{"compound": "monoclinic NaTaBr₆", "space_group": "C2/m, #12", "method": "SG4", "remark": "doubtful", "CBM effective mass [m₀]": 1.36}
{"compound": "orthorhombic Ca₅Pd₂Ge", "space_group": "Fmmm, #69", "system": "neutral Pd vacancy defect (site 2 of 2), 32-atom supercell, elemental reference states", "method": "PET-OMat-S (machine-learned potential)", "remark": "doubtful: a label or description may not fit the structure that was computed", "defect formation energy [eV]": 1.78}
{"compound": "tetragonal WS₂O", "space_group": "P4/mmm, #123", "method": "r2SCAN meta-GGA", "B_0 [GPa]": 138}
{"compound": "pyrite-type GeN₂", "system": "O atom occupying a N lattice site, 1 out of 16", "method": "DFT (PBEsol)", "M_tot per cell [μB]": 1, "largest on-site spin moment [μB]": 0.480}
{"compound": "trigonal Cd₅ZnTe₆", "space_group": "P31m, #157", "system": "(101̄0)-oriented surface, slab thickness = 20.4 Å", "method": "r2SCAN meta-GGA", "E_vac − E_VBM [eV]": 5.48}
{"compound": "InGaSTe", "space_group": "P-3m1", "system": "sheet, 2 layers", "method": "r2SCAN+D3(BJ)", "calculated E_g^dir [eV]": 0.457}
{"compound": "tetragonal CaCd₂SbBr₃", "space_group": "P4/mmm, #123", "method": "r2SCAN meta-GGA", "power reflection coefficient at 589 nm [%]": 22.36, "refractive index n (λ = 589 nm)": 2.583, "optical extinction coefficient at a wavelength of 589 nm": 0.684, "refractive index n (λ = 193 nm)": 1.554, "optical extinction coefficient at a wavelength of 193 nm": 1.159}
{"compound": "trigonal Al", "space_group": "P31m, #157", "method": "DFT (PBEsol)", "length of lattice vector a [Å]": 7.769, "c lattice constant [Å]": 2.851}
{"compound": "hexagonal BaMo₃Te₃", "space_group": "P6₃/m, #176", "method": "DFT (PBEsol)", "B_0 [GPa]": 57}
{"compound": "W2Mo2Se3Te5", "space_group": "P3m1", "system": "neutral Te vacancy (site 1 of 5), 36-atom cell", "method": "r2SCAN+rVV10", "mean outward displacement of first-shell atoms from the defect site [Å]": -0.013, "largest atomic shift in the host crystal [Å]": 0.088}
{"compound": "tetragonal Rh₄PdGa₅", "space_group": "P4/mmm, #123", "method": "PET-OMat-S (machine-learned potential)", "lowest zone-center optical phonon frequency (negative if imaginary) [cm-1]": 45.87}
{"compound": "tetragonal Na₄UO₅", "space_group": "I4/m, #87", "system": "neutral O vacancy defect (5-fold site), 40-atom supercell, elemental reference states", "method": "SevenNet-0 (machine-learned potential)", "defect formation energy [eV]": 4.27}
{"compound": "rhombohedral LaAg₂Zn", "space_group": "R3̄m, #166", "system": "(112̄0)-oriented surface, slab thickness = 9.1 Å", "method": "HSE06 hybrid DFT", "remark": "doubtful: it includes the strain energy of another functional's geometry", "surface formation energy [J m⁻²]": 0.90}
{"compound": "orthorhombic Ru₅Pt₃", "space_group": "Cmm2, #35", "system": "neutral Pt-on-Ru antisite defect (next to 6 Pt and 6 Ru), 32-atom supercell", "method": "r2SCAN+D3(BJ)-ATM", "near-Fermi-level density of states (DOS, window half-width ≈ 0.4 eV) [states/eV per atom]": 1.195}
{"compound": "trigonal Ba₃NbTi₂O₉", "space_group": "P3̄m1, #164", "system": "neutral Nb-on-Ba antisite defect (site 1 of 2), 30-atom supercell", "method": "r2SCAN meta-GGA", "near-Fermi-level density of states (DOS, window half-width ≈ 0.4 eV) [states/eV per atom]": 0.300}
{"compound": "CrRh", "space_group": "P4/mmm", "system": "Pd substituting for Rh, 1 in 16", "method": "DFT-LDA", "substitution energy E_sub [eV]": 0.37}
{"compound": "hexagonal ScAl₂", "space_group": "P6₃/mmc, #194", "system": "(101̄0)-oriented surface, slab thickness = 13.8 Å", "method": "HSE06 hybrid DFT", "remark": "doubtful: it includes the strain energy of another functional's geometry", "surface formation energy [J m⁻²]": 1.41}
{"compound": "orthorhombic Sc₃CAs", "space_group": "Cmcm, #63", "system": "(100)-oriented surface, slab thickness = 5.3 Å", "method": "r2SCAN meta-GGA", "near-Fermi-level density of states (DOS, window half-width ≈ 0.2 eV) [states/eV per atom]": 0.650}
{"compound": "orthorhombic ErPt", "space_group": "Pnma, #62", "method": "DFT (PBEsol)", "length of lattice vector a [Å]": 7.009, "cell length b [Å]": 4.368, "c lattice constant [Å]": 5.564, "density ρ [g cm⁻³]": 14.13, "avg. NN distance r_NN [Å]": 2.842, "minimum atomic pair distance r_min [Å]": 2.816, "experimental value": "a = 6.906, b = 4.451, c = 5.509 Å (polycrystal, diffraction, on the paper's own axes)"}
{"compound": "tetragonal TiCoNi₂Al₄", "space_group": "P4/mmm, #123", "method": "r2SCAN+SOC", "near-Fermi-level density of states (DOS, window half-width ≈ 0.4 eV) [states/eV per atom]": 0.534}
{"compound": "hexagonal Ca₃Pd₂In₃Ge", "space_group": "P6̄2m, #189", "system": "(101̄0)-oriented surface, slab thickness = 13.1 Å", "method": "r2SCAN meta-GGA", "surface formation energy [J m⁻²]": 0.88}
{"compound": "cubic RuCo₂Al", "space_group": "Fm3̄m, #225", "system": "(110)-oriented surface, slab thickness = 4.1 Å", "method": "r2SCAN meta-GGA", "net magnetization [Bohr magnetons per atom]": 1.18}
{"compound": "hexagonal YTlSSe", "space_group": "P6₃mc, #186", "system": "P atom occupying a S lattice site, 1 out of 8", "method": "DFT (PBEsol)", "calculated largest spacing between adjacent energy levels near the Fermi level [eV]": 1.031, "calculated gap between the highest occupied and lowest unoccupied levels [eV]": 0.000}
{"compound": "monoclinic Rh₇Pt₅", "space_group": "C2/m, #12", "system": "Au atom occupying a Rh lattice site (next to 5 Pt and 7 Rh), 1 out of 21", "method": "DFT-LDA", "near-Fermi-level density of states (DOS, window half-width ≈ 0.4 eV) [states/eV per atom]": 1.547}